| compound | symmetry | system | method | remark | result | experiment |
|---|---|---|---|---|---|---|
| GeSnSe4 | - | 2D form, at the lattice parameters of HfSnSe4 | DFT-HSE06 | - | electron affinity 5.55 eV | - |
| Cs2SiF6 | Fm-3m | - | CHGNet 0.3.0 (machine-learned potential) | - | lowest Γ-point phonon frequency excluding acoustic modes (imaginary reported as negative) 62.78 cm⁻¹ | - |
| ZnFeCr4S8 | F-43m | - | HSE03 | not the ground state | magnetic moment 1.14 μ_B/atom | - |
| Cd3ZnS4 | P3m1 | - | DFT-PBE | - | calculated energy band gap 1.37 eV | - |
| bronze-phase TiO2 | - | +3% biaxial strain parallel to (001), zero out-of-plane strain | DFT (LDA) | - | mean nearest-neighbor separation 1.871 Å; smallest first-neighbour distance of titanium 1.770 Å; distance from Ti to its farthest first-shell neighbor 2.138 Å | - |
| L21 LuCu2In | - | sheared by +0.75% between the [110] and [001] axes | DFT-PBE | - | density of states N(E) averaged over approximately EF ± 0.2 eV 0.320 states/eV per atom; average Fermi velocity 7.292 10⁵ m/s | - |
| LuYO3 | P3m1 | - | DFT-PBEsol | - | static k value 19.0 | - |
| SiC | P63/mmc | - | DFT (LDA) | without LO-TO splitting | maximum zone-center phonon frequency (no LO-TO splitting) 778 cm⁻¹ | SiC (3-layer polytype, F-43m): highest zone-centre phonon 795 cm⁻¹ (Raman) |
| NiMn | R-3m | - | DFT-PBE | doubtful | density of states N(E) averaged over approximately EF ± 0.2 eV 1.733 states/eV per atom; average Fermi velocity 2.661 10⁵ m/s | - |
| Sc4InN5 | I4/m | - | optB88-vdW | - | directionally averaged hole effective mass (harmonic mean) 0.446 mₑ | - |
| WMoSb2 | P-6m2 | -0.8% biaxial strain in the (10-10) plane | DFT-r2SCAN | - | calculated energy band gap 0.00 eV | - |
| MnSiN2 | Pna21 | (010)-plane biaxial strain: +1% | DFT-PBEsol | - | electron effective mass 3.28 mₑ | - |